When BaPdHgIn (space group R3m) is calculated with PBEsol, the volume is 28 Å^3/atom.
When Ag<sub>3</sub>Cu (space group I4/mmm) is calculated with r2SCAN, the density of states within about 0.2 eV of the Fermi energy is 0.269 states/eV per atom and the mean Fermi velocity ⟨v<sub>F</sub>⟩ is 13.28 10⁵ m/s.
When SiC (space group Pnnm) (at a pressure of 9 GPa) is calculated with PET-OMAD-S (machine-learned potential), the volume is 10 Å^3/atom. When SiC (R3m) at ambient pressure is measured, the volume is 10.36 Å³/atom (diffraction).
When BaCaAuAs (space group F-43m) is calculated with PBEsol on HSE06 bands + spin-orbit coupling (remark: doubtful: differences from other cells or methods may come from unequal k-meshes, smearings or other settings), the 300 K electron mobility averaged over x, y and z is 355.9 cm²/Vs and the 300 K hole mobility μ<sub>p</sub>, avg. over crystal directions is 120.2 cm²/Vs.
We ran PBEsol on MgTiRhGa (space group F-43m) and found that its ΔE<sub>f</sub> is -0.5 eV/atom.
We ran LDA on Tl2MnSnS4 (space group I-42m) and found that its maximum site-projected spin moment is 4.601 Bohr magnetons.
We ran r2SCAN on ZnIn4N4S (space group R3m) (+2% biaxial strain in the (0001) plane) and found that its relative change in the (0001) interplanar spacing is -1.281 %.
We ran BEEF-vdW on Ga2BiSbO8 (space group Cmmm) and found that its lowest ω<sub>opt</sub>(Γ) (< 0 if imaginary) is 93.62 cm⁻¹.